MgZnO2 in P3m1, (11-20) surface, 9.9 Å film / DFT-PBE / ionization potential (IP): 5.76 eV
Ga$_2$NAs in R3m, rhombohedral, (11-20) surface plane, 7.3 Å film / PBE+D3 / ionization potential (IP): 4.90 eV
HfZrO4 in P21, (001) surface, 15.6 Å film / DFT-PBEsol / ionization potential (IP): 4.53 eV
K$_3$P (potassium phosphide) in P6$_3$/mmc, hexagonal, (0001) surface plane, 5.1 Å film / DFT-PBE / ionization potential (IP): 2.08 eV
ZrGeTe$_4$ in Cmc2$_1$, orthorhombic, isolated sheet, 1 layer / vdW-DF2 / ionization potential (IP): 4.85 eV
w-BN in P63mc, (11-20) surface, 3.8 Å film / HSE03 / ionization potential (IP): 6.90 eV
Hg2SSe in Pmc21, (110) surface, 11.0 Å film / revPBE / ionization potential (IP): 5.27 eV
rock-salt potassium chloride in Fm-3m, cubic, (110) surface plane, 13.3 Å film / DFT-PBEsol / ionization potential (IP): 5.83 eV [lab value: KCl (Fm-3m): ionisation energy 8.6 eV (slow-electron absorption)]